Computed values

HSE06 hybrid DFT run on B-type Ho2O3 (remark: 4f moments left out) finished: net moment = 0.00 μB per atom
r2SCAN meta-GGA run on BaReO3 [Pm-3m] finished: density = 9.35 g/cm³, energy above competing phases = 36 meV/atom, cohesive energy = 5.93 eV/atom
r2SCAN meta-GGA run on O8P3Rb [C2, no. 5] finished: electronic permittivity by r2SCAN = 2.01
r2SCAN meta-GGA run on AsFrS2 [Cc, no. 9] finished: net moment = 0.00 μB per atom
DFT (PBE) run on Al2ScSi [P4/nmm, no. 129] finished: calculated band gap = 0.00 eV
r2SCAN+rVV10 run on AcCl3I [P-1, no. 2] finished: energy of formation = -2.31 eV per atom
HSE06 hybrid DFT run on TbBi2O4Br [P4/mmm] (remark: 4f levels left out) finished: calculated least direct gap = 2.80 eV
HSE06 hybrid DFT run on AsBiP2Se6 [P1, no. 1] finished: calculated band gap = 0.59 eV
r2SCAN+rVV10 run on NaCrTe [P4/nmm] finished: energy of formation = -0.56 eV per atom
HSE06 hybrid DFT run on α-NaFeO2-type BiKS2 finished: calculated least direct gap = 2.46 eV [measured: BiKS2 (alloy, Fm-3m): band gap = 1.23 eV (diffuse reflectance)]
r2SCAN+rVV10 run on Cu2Se4SiTl2 [C2, no. 5] finished: energy of formation = -0.40 eV per atom
r2SCAN+U run on DyMnO3 [Pnma, no. 62] finished: density = 7.79 g/cm³, energy above competing phases = -32 meV/atom
r2SCAN meta-GGA run on NaSi2O4(OH) [P1] finished: density = 2.27 g/cm³, energy above competing phases = 24 meV/atom, cohesive energy = 5.52 eV/atom
DFT (PBE) run on CrLi2O4 [Fddd, no. 70] finished: calculated band gap = 2.80 eV
HSE06 hybrid DFT run on Cu2SiSe3 [Cc] finished: calculated band gap = 1.40 eV
DFT (PBE) run on GdSbSc [P4/nmm, no. 129] finished: volume = 26.4 Å³ per atom